Calculated properties

formula & symmetry & system & experiment & theory & remark & result \\
\hline
LiNbS2 & P-6m2 & - & LiNbS2 (P63/mmc): volume = 15.49 Å³/atom (diffraction) & WC & - & V/N 15.9 Å³/atom \\
CoKF$_{3}$ & P4/mmm, #123 & - & - & optB86b-vdW & - & ΔE$_{f}$ -2.31 eV per atom \\
Rh$_{5}$Ge & C2/m, #12 & at a pressure of 3 GPa & - & r²SCAN & - & first-shell Ge bond distance (max.) 2.700 Å; volume change -1.131 % \\
Ta$_{2}$Mg$_{4}$O$_{9}$ & P321, #150 & - & - & LDA & doubtful: it includes the strain energy of another functional's geometry & ΔE$_{f}$ -3.10 eV per atom \\